At the rVV10 level, AlB2-type terbium diboride shows an atomic volume of 12.4 Å^3/atom. As measured, it has a volume of 12.20 Å³/atom (diffraction).
According to HSEsol, pyrite-type zinc disulfide has a calculated E<sub>g</sub>^dir of 2.72 eV.
According to DFT-PBE, tantalum nickel sulfide (Ta<sub>2</sub>NiS<sub>5</sub>) (Cmcm) has a formation energy from the elements of -0.94 eV/atom.
At the r2SCAN+U+rVV10 with independent particles and HSE06's gap, at 589 nm level, lawrencite (FeCl2) (R-3m) (on the r2SCAN+U+rVV10 structure) shows a refractive index n of 1.93 and a Δn of 0.0966. Measurements on it find a refractive index of 1.567 (lawrencite, at 589 nm, hexagonal crystal).
According to r2SCAN+rVV10, A15 niobium-germanium has an a-axis lattice constant of 5.133 angstrom. Measurements on it find a = 5.168 Å (diffraction).
According to r2SCAN0, Eu<sub>3</sub>Sb<sub>4</sub>S<sub>9</sub> (Pnma) has a calculated E<sub>g</sub>^dir of 1.76 eV.
At the PET-OMat (a learned potential that was trained on PBE), at its own relaxed structure and not DFT's level, tausonite (strontium titanate) shows an atomic volume of 12.3 Å^3/atom. Experiment gives SrTiO3 (Pm-3m) a volume of 11.91 Å³/atom (diffraction).
According to BEEF-vdW, pyrite-type nickel disulfide (Pa-3) has an a-axis lattice constant of 5.715 angstrom. As measured, NiS2 (Pa-3) has a = 5.676 Å (pyrite).
According to DFT-HSE06, aluminate sodalite Ca<sub>4</sub>Al<sub>6</sub>WO<sub>16</sub> (I-43m) has a calculated energy band gap of 5.54 eV.
At the PET-OMAD, harmonic, on a structure that the potential relaxed and DFT didn't level, sphalerite zinc telluride shows a TO phonon frequency at Γ of 184 cm⁻¹. Measurements on it find a zone-centre TO phonon of 177 cm⁻¹ (sphalerite).
At the G0W0 from HSE06 level, wolframite indium tantalate (P2/c) (on the r2SCAN structure) shows a calculated energy band gap of 6.13 eV.
At the vdW-DF2 level, B1 potassium iodide shows a G<sub>iso</sub> of 6.71 GPa, a polycrystalline elastic modulus E of 17.1 GPa, an isotropic transverse contraction ratio of 0.278, an elastic stiffness constant C<sub>11</sub> of 31.5 GPa, an elastic stiffness constant C<sub>12</sub> of 3.6 GPa and an elastic stiffness constant C<sub>13</sub> of 3.6 GPa. Measurements on it find a shear modulus of 6.21 GPa, a Young's modulus of 15 GPa (polycrystal, 298 K), a Poisson's ratio of 0.3, a C11 of 27.1 GPa (ultrasonic pulse technique) and a C12 of 4.3 GPa (rocksalt).